DFT results

DFT-LDA predicts that rhombohedral ZrMnF6 (R-3, No. 148) has a highest spin magnetic moment among all atomic sites of 4.854 μ_B.

r²SCAN+rVV10 predicts that Cs2NiF5 (P4/mmm) has a highest spin magnetic moment among all atomic sites of 0.842 μ_B.

HSEsol gives tetragonal MnLiCsTe2 (I-4m2, No. 119) (-1.6% (001) biaxial strain) (remark: not the ground state) a highest spin magnetic moment among all atomic sites of 4.604 μ_B, an E(ε) − E(0) of 2.344 meV/atom and an average in-plane stress (tensile positive) of -0.751 GPa.

HISS predicts that trigonal V2TiS4Se2 (P-3m1, No. 164) has a highest spin magnetic moment among all atomic sites of 1.679 μ_B.

RS-DDH gives trigonal ZnNiBaF6 (P312, No. 149) a highest spin magnetic moment among all atomic sites of 1.811 μ_B.

r2SCAN meta-GGA gives SrRuTeO6 (P312) (-0.8% uniaxial strain along [0001]) a highest spin magnetic moment among all atomic sites of 1.300 μ_B, an E(ε) − E(0) of 0.253 meV/atom and a uniaxial stress (+ tensile, − compressive) of -0.715 GPa.

r²SCANh predicts that monoclinic GdSiO (C2/m, No. 12) (under uniaxial strain of +2% in the [11-20] direction, other dimensions fixed) has a highest spin magnetic moment among all atomic sites of 6.941 μ_B, an E(ε) − E(0) of 4.556 meV/atom and a uniaxial stress (+ tensile, − compressive) of 4.038 GPa.

r²SCAN+rVV10 predicts that rhombohedral MoV2TiO6 (R3, No. 146) (-1.2% (11-20) biaxial strain) (remark: doubtful) has a highest spin magnetic moment among all atomic sites of 1.849 μ_B.

r2SCAN meta-GGA gives ilmenite-type MnMgO3 (remark: not the ground state) a highest spin magnetic moment among all atomic sites of 2.654 μ_B. Measurements on it find an ordered moment of 2.527 μB (for Mn, 3 K, powder neutron diffraction).

HISS predicts that Ba2IrPdO6 (Fm-3m) (remark: not the ground state) has a highest spin magnetic moment among all atomic sites of 1.614 μ_B.

HSE06 hybrid DFT predicts that tetragonal SnTi2LaC (P4/mmm, No. 123) has a highest spin magnetic moment among all atomic sites of 1.047 μ_B.

optB88-vdW predicts that rhombohedral MoLi2NaF6 (R-3, No. 148) (-3% [0001] uniaxial strain) has a highest spin magnetic moment among all atomic sites of 2.535 μ_B.

HSE06 hybrid DFT predicts that GaPV2O8 (C2/m) has a highest spin magnetic moment among all atomic sites of 0.749 μ_B.

r2SCAN meta-GGA predicts that GdCuO2 (P63/mmc) (-3% biaxial strain in the (0001) plane, other dimensions held) has a highest spin magnetic moment among all atomic sites of 6.899 μ_B, an E(ε) − E(0) of 24.03 meV/atom and an average in-plane stress (tensile positive) of -8.537 GPa.

MS-PBEl predicts that RbCrS2 (R3m) (-1% biaxial strain in the (10-10) plane) has a highest spin magnetic moment among all atomic sites of 3.049 μ_B, an E(ε) − E(0) of 1.635 meV/atom and an average in-plane stress (tensile positive) of -1.189 GPa.

PBEsol+U gives orthorhombic NiMg2O3 (Immm, No. 71) (-0.5% [100] uniaxial strain) a highest spin magnetic moment among all atomic sites of 1.748 μ_B, an E(ε) − E(0) of 0.221 meV/atom and a uniaxial stress (+ tensile, − compressive) of -1.576 GPa.

DFT (PBEsol) gives cubic ZrNiF6 (Fm-3m, No. 225) ((001) biaxial strain, ε∥ = +1.5%, ε⊥ = 0) a highest spin magnetic moment among all atomic sites of 1.716 μ_B, an E(ε) − E(0) of 5.161 meV/atom and an average in-plane stress (tensile positive) of 3.314 GPa.

r2SCAN meta-GGA gives rhombohedral CrYF6 (R-3, No. 148) (-3% (0001) biaxial strain) a highest spin magnetic moment among all atomic sites of 2.550 μ_B, an E(ε) − E(0) of -2.920 meV/atom and an average in-plane stress (tensile positive) of 0.259 GPa.

DFT (PBEsol) predicts that rhombohedral BiOsBa2O6 (R-3, No. 148) (-1.5% [1-100] uniaxial strain) (remark: not the ground state) has a highest spin magnetic moment among all atomic sites of 1.502 μ_B.

HSE03 predicts that monoclinic RuOsMg2O8 (P2, No. 3) has a highest spin magnetic moment among all atomic sites of 1.533 μ_B.

BLYP gives trigonal RuLiF6 (P312, No. 149) (+1% (11-20) biaxial strain) a highest spin magnetic moment among all atomic sites of 2.057 μ_B.

r2SCAN meta-GGA gives Ba2SrMn2O8 (R-3m) (+0.75% biaxial strain in the (0001) plane) a highest spin magnetic moment among all atomic sites of 1.539 μ_B, an E(ε) − E(0) of 0.698 meV/atom and an average in-plane stress (tensile positive) of 0.983 GPa.

LDA+U gives CuC2N2S2 (P-1) (remark: not the ground state) a highest spin magnetic moment among all atomic sites of 0.482 μ_B. Experimentally, it has an ordered moment of 0.3 μB (triclinic chain structure, for Cu, 1.4 K, powder neutron diffraction).

HSE06 hybrid DFT predicts that tetragonal CoAgCuBr4 (I-4, No. 82) (+1.5% [110] uniaxial strain) has a highest spin magnetic moment among all atomic sites of 2.657 μ_B.